Calculated properties

- rhombohedral HfSn(BO3)2 in R-3: hybrid DFT (HSE06) calculated Eg^dir 4.90 eV, calculated band gap with SOC 4.76 eV, ρ 5.68 g/cm^3, decomposition energy ΔEd (compound minus competing phases) 67 meV per atom
- C2F6 in R-3: hybrid DFT (HSE06) calculated Eg^dir 11.87 eV
- LiAlW2Si3N8 in Cm: hybrid DFT (HSE06) calculated Eg^dir 2.31 eV, calculated band gap with SOC 2.22 eV
- tetragonal InPCl8 in I-4: hybrid DFT (HSE06) calculated Eg^dir 4.60 eV
- monoclinic ErTaO4 in P2/c: hybrid DFT (HSE06) (remark: 4f levels left out) calculated Eg^dir 6.14 eV
- tetragonal Pb2Lu2O5 in P-4m2: hybrid DFT (HSE06) calculated Eg^dir 2.95 eV, calculated band gap with SOC 2.72 eV
- ε-GaSe: HSE06+D3 calculated Eg^dir 1.74 eV, calculated band gap with SOC 1.65 eV, ρ 5.23 g/cm^3, decomposition energy ΔEd (compound minus competing phases) -85 meV per atom [observed: smallest direct gap 2.13 eV (ε, single crystal, 4.2 K, magneto-optical absorption), band gap 1.99 eV (band-edge photoluminescence peak); GaSe (hexagonal): density 5.03 g/cm³ (300 K)]
- orthorhombic Pd2Se3 in Pmmn: hybrid DFT (HSE06) calculated Eg^dir 1.02 eV
- orthorhombic MgSb2S4 in Pnma: hybrid DFT (HSE06) calculated Eg^dir 1.93 eV
- orthorhombic Hf2Sn4Ta2O13 in C222_1: hybrid DFT (HSE06) calculated Eg^dir 2.36 eV
- Fe2GeO5 in Imm2: r2SCAN+U calculated Eg^dir 2.36 eV
- BaGaON in Pbca: hybrid DFT (HSE06) calculated Eg^dir 3.47 eV